First-principles data

crystal & symmetry & system & functional & result & lab value \\
\hline
CsPbSb & No. 44 & temperature: 600, doping: 20 & a relaxation time of 10 fs in r²SCAN with spin-orbit coupling & power factor S²σ at optimal electron doping at 600 K for a relaxation time of 10 fs 56.7 μW/(cm K²); (S²σ)_max for hole doping (CRTA, τ = 10 fs, T = 600 K) 42.1 μW/(cm K²) & - \\
TiVGa & No. 63 & - & GGA-PBE & net magnetic moment μ 0.00 μB per atom & - \\
SbI$_{3}$ (antimony triiodide) & No. 194 & - & r²SCAN+D4 & average volume per atom 49.2 Å³/atom & SbI3 (R-3): volume = 42.20 Å³/atom (diffraction) \\
ordered In$_{0.5}$Ga$_{0.5}$Se & No. 160 & - & r²SCAN & average volume per atom 28.2 Å³/atom & - \\
SbAsO$_{4}$ & No. 141 & - & r²SCAN & net magnetic moment μ 0.00 μB per atom & - \\
Hg$_{3}$B$_{2}$F$_{7}$ & No. 166 & - & r²SCAN+rVV10 & ρ 6.77 g/cm³; decomposition energy ΔE$_{d}$ (compound minus competing phases) 94 meV/atom; cohesive energy E$_{c}$ 3.94 eV atom⁻¹; density of states at the Fermi level 0.28 per eV per atom & - \\
CeThRh2Sb2 & P-4m2 & - & r²SCAN & pressure derivative of the highest zone-centre vibrational frequency 2.77 cm⁻¹ per GPa; Gruneisen parameter of the highest-frequency Gamma-point phonon 1.88; pressure coefficient of the highest-frequency Raman mode 2.77 cm⁻¹ per GPa; minimum Grüneisen parameter of zone-center modes above 50 cm⁻¹ 1.71; B (hydrostatic compression) 114 GPa; highest zone-centre vibrational wavenumber excluding the longitudinal-optical (LO) shift 168 cm^-1 & - \\
Sr2Pt2Al & Immm & - & r²SCAN & average volume per atom 23.9 Å³/atom & - \\